| formula | space group | case | theory | remark | result | lab value |
|---|---|---|---|---|---|---|
| Ag2B2SeTe3 | C2, no. 5 | - | HSE06 | - | maximum zone-centre vibrational frequency of the computational cell 567.8 cm-1 | - |
| Lu2AlSi2 | Immm | - | r2SCAN+SOC | - | volume per atom 18.8 Å³/atom | volume 19.07 Å³/atom (diffraction) |
| 1T-S2Sn | - | [1-100]–[0001] shear strain: +0.75% | r2SCAN+D3(BJ) | - | average nearest-neighbor distance 2.568 Å; minimum distance from S to its nearest neighbors 2.568 Å; maximum distance from S to its first-shell neighbors 2.570 Å | - |
| FeIr7 | Fm-3m, no. 225 | - | r2SCAN | not the ground state | length of lattice vector a 7.664 Å; mass per unit volume 20.68 g cm⁻³; average nearest-neighbor distance 2.710 Å; minimum distance from Ir to its nearest neighbors 2.710 Å; maximum distance from Ir to its first-shell neighbors 2.710 Å | - |
| Al2MoRh3 | P4/mmm, no. 123 | - | PBEsol | - | volume per atom 13.5 Å³/atom | - |
| CaS4W | I41/a, no. 88 | - | PBE0+SOC | - | calculated E_g^dir 2.499 eV | - |
| half-Heusler NaSbZn | - | - | PET-OMat-S (machine-learned potential) | - | formation enthalpy -0.26 eV per atom | - |
| Al3Ru2 | P-3m1, no. 164 | - | r2SCAN | - | mass per unit volume 6.133 g cm⁻³; average nearest-neighbor distance 2.495 Å; length of lattice vector a 4.188 Å; c lattice constant 5.046 Å; average distance from the Ru site to its 11 nearest neighbors 2.650 Å | - |
| BiNaS2 | R-3m, no. 166 | - | MACE-MPA-0 (machine-learned potential) | without LO-TO splitting | highest-frequency Γ mode without LO–TO splitting 246 cm-1 | - |
| CdINaTe | R3m, no. 160 | - | PBEsol | - | formation enthalpy -0.76 eV per atom | - |
| Ga2Ni2Pb | P-3m1, no. 164 | - | RPA@r2SCAN | - | formation enthalpy -0.11 eV per atom | - |
| AlAs4Ga5P2 | R3, no. 146 | +1.2% uniaxial strain parallel to [1-100] | HSE06 | without LO-TO splitting | highest-frequency Γ mode without LO–TO splitting 409 cm-1 | - |
| AlCHf2 | R3m, no. 160 | - | HSE06 | - | calculated band-gap energy 0.00 eV | - |
| CsRbSn2O3 | R-3m | -0.8% biaxial strain in the (10-10) plane | HSE06 | - | volume per atom 25.2 Å³/atom | - |
| RbSe2Y | R-3m, no. 166 | with the lattice vectors of RbScSe2 | r2SCAN | - | average nearest-neighbor distance 2.942 Å; average distance from the Y site to its 6 nearest neighbors 2.824 Å | - |
| CdZn2S3 | I-4m2 | - | PBEsol | - | directionally averaged hole effective mass (harmonic mean) 0.337 mₑ | - |